- CsNa2NbSe4 [I-42m]: hybrid DFT (HSE06) cell volume per atom 33.8 Å³ per atom
- Bi2BaO6 [C2/c]: DFT (r2SCAN) mass density 6.896 g/cm3, mean nearest-neighbor separation 2.177 Å, a-axis length 7.969 Å, lattice parameter b 19.34 Å, lattice parameter c 5.696 Å, angle between the a and c axes of the conventional cell 134.4 deg
- CdU [P4/mmm]: PET-OMat-S (machine-learned potential) enthalpy of formation 0.25 eV/atom
- AgIn2Cu3 [Amm2]: r2SCAN+D4 (remark: doubtful: it includes the strain energy of another functional's geometry) enthalpy of formation 0.06 eV/atom
- Cu2Ag2Co [I4/mmm]: DFT (r2SCAN) enthalpy of formation 0.15 eV/atom
- spinel zinc gallium oxide [Fd-3m], +1.6% uniaxial strain along [001]: DFT (r2SCAN) electron effective mass m* 0.26 m₀
- Mg2BiPO6 [Cmcm]: hybrid DFT (HSE06) electron effective mass m* 0.82 m₀
- ZrMnO3 [R3c]: PET-OMat-S (machine-learned potential) (remark: without LO-TO splitting) maximum zone-center phonon frequency (no LO-TO splitting) 710 cm-1
- NbLaBa2O6 [C2/m]: SevenNet-l3i5+D3(BJ) (machine-learned potential) cell volume per atom 16.4 Å³ per atom [experiment: volume = 16.10 Å³/atom (diffraction)]
- Al2Ga4As3P3 [P3m1]: DFT (r2SCAN) K0 81 GPa
- delafossite AgAlO2 [R-3m], +0.75% uniaxial strain along [11-20]: DFT (LDA) calculated electronic band gap 1.48 eV [experiment: unstrained AgAlO2 (3-layer polytype, R-3m): band gap = 3.2 eV (powder, diffuse reflectance)]
- YNiAl4Ga2 [R-3m]: DFT-PBEsol (remark: without LO-TO splitting) maximum zone-center phonon frequency (no LO-TO splitting) 304 cm-1
- ZnRhSr2 [Amm2]: SevenNet-l3i5 (machine-learned potential) cell volume per atom 28.0 Å³ per atom
- Ga3Co2 [P-4c2], on the lattice of Co2Sn3: DFT-PBEsol mean nearest-neighbor separation 2.500 Å, mean first-shell distance ⟨R⟩ for the Ga site 2.527 Å
- ordered Mg0.25Cd0.75Se0.5Te0.5 [P3m1]: DFT-PBEsol enthalpy of formation -0.56 eV/atom
- Sn2Ir5 [P4/mmm]: mBEEF density of states within about 0.2 eV of the Fermi energy 0.997 states/eV per atom
- GaIn5Sb5As [P3m1]: PET-OMAD-S (machine-learned potential) enthalpy of formation -0.09 eV/atom
- ZnRu3Zr8 [P4/mmm]: DFT-PBEsol cell volume per atom 18.8 Å³ per atom
- ordered Zn2Sn0.5Ge0.5O4 [C2/m]: SevenNet-l3i5+D3(BJ) (machine-learned potential) cell volume per atom 11.3 Å³ per atom
- OsNb8 [I4/mmm]: DFT (r2SCAN) calculated electronic band gap 0.00 eV
- MnPt5 [Amm2]: PBEsol+DMFT (remark: doubtful: differences from other cells or methods may come from unequal k-meshes, smearings or other settings) largest paramagnetic-state d-shell local moment at long times 3.904 μB, largest unscreened (instantaneous) d-shell local moment 4.017 μB
- ordered Cd0.5Zn0.5Te0.25S0.75 [Cm]: hybrid DFT (HSE06) calculated electronic band gap 1.81 eV
- NbVCN [C2/m], at 3 GPa: DFT (r2SCAN) cell volume per atom 10.0 Å³ per atom
- ordered K0.5Na0.5NbO3 [Cm]: DFT (LDA) (remark: doubtful) hole effective mass (harmonic mean over directions) 1.452 m₀